First-principles data

ordered ZnS0.5Se0.5 [R3m], point defect In_Zn (next to 3 S and 1 Se), substituted fraction x = 1/14 by LDA (remark: doubtful: the moment doesn't fit the electron count, so bands are partly filled on this k-mesh) => calculated width of the largest electronic gap close to EF 1.046 eV, calculated energy of the lowest unoccupied state relative to the highest occupied state 0.000 eV
CuAu-ordered Ga0.5Al0.5As [P-4m2], point defect Al_i (q = 0), 32-atom host supercell by PBE+D3(BJ) => calculated width of the largest electronic gap close to EF 0.854 eV, calculated energy of the lowest unoccupied state relative to the highest occupied state 0.000 eV
ZnInAlS4 [R3m], point defect Ga_In, substituted fraction x = 1/4 by HSE06@PBE (remark: doubtful) => calculated width of the largest electronic gap close to EF 2.171 eV
Na6MgO4 [P63mc], point defect Na_i (q = 0), 44-atom host supercell by PBE+D3 => calculated width of the largest electronic gap close to EF 1.919 eV, calculated energy of the lowest unoccupied state relative to the highest occupied state 0.000 eV
ordered Mg0.25Zn0.75O [P3m1] by PBE+D3(BJ) => calculated width of the largest electronic gap close to EF 1.214 eV, calculated energy of the lowest unoccupied state relative to the highest occupied state 1.214 eV; vs experiment: Mg0.25Zn0.75O (alloy, wurtzite, P63mc): band gap = 3.8 eV (film, 300 K, optical absorption)
CdZn3S3Se [R3m] by HSE06@PBE => calculated width of the largest electronic gap close to EF 2.568 eV, calculated energy of the lowest unoccupied state relative to the highest occupied state 2.568 eV
GaAlO3 [R3c], point defect Ge_Al, 12.5% Ge doping by PBE => calculated width of the largest electronic gap close to EF 3.317 eV, calculated energy of the lowest unoccupied state relative to the highest occupied state 0.000 eV; vs experiment: GaAlO3 (alloy, R-3c): band gap = 6.45 eV (film, XPS energy-loss onset)
ilmenite-type lithium metaarsenate [R-3], point defect V_As (q = 0), 40-atom host supercell by HSE06@PBE => calculated width of the largest electronic gap close to EF 2.817 eV, calculated energy of the lowest unoccupied state relative to the highest occupied state 0.974 eV, net spin magnetisation per cell 5.001 Bohr magnetons, maximum site-projected spin moment 0.398 Bohr magnetons